1. Y2NiAlO6 in R-3: SevenNet-0 (machine-learned potential) atomic volume 10.8 Å^3/atom
2. 2H-silver indium oxide in No. 194, (0001) plane strained biaxially by -1%: PBE strain along the (0001) plane normal 0.534 %
3. orthorhombic magnesium germanium nitride, +1.5% biaxial strain in (001), no Poisson relaxation: PBEsol theoretical direct band gap 2.494 eV [expt.: MgGeN2 (Pna21): band gap = 4.28 eV (film, optical transmittance)]
4. Ni2Co in No. 164: r2SCAN total magnetic moment per atom 1.07 μB/atom
5. Ga2YN3 in No. 63, keeping the YSc2N3 lattice: PBE (remark: without LO-TO splitting) top zone-centre optical mode 664 cm⁻¹
6. Sr2RuTaO6 in P4/mmm, -0.8% biaxial strain in the (001) plane: r2SCAN lattice constant a 3.972 Å, lattice constant c 8.009 Å, ρ_calc 7.271 g/cm3, average nearest-neighbour interatomic distance 2.111 Å, distance from strontium to the closest atom in its first coordination shell 2.663 Å, distance from strontium to the furthest atom in its first coordination sphere 2.986 Å
7. SnHfSr2O6 in No. 12: HSE06@PBE theoretical direct band gap 6.035 eV
8. iron palladium in No. 166: MEAM (force field) frequency of the lowest Γ-point optical mode (negative values denote imaginary frequencies) 90.82 cm⁻¹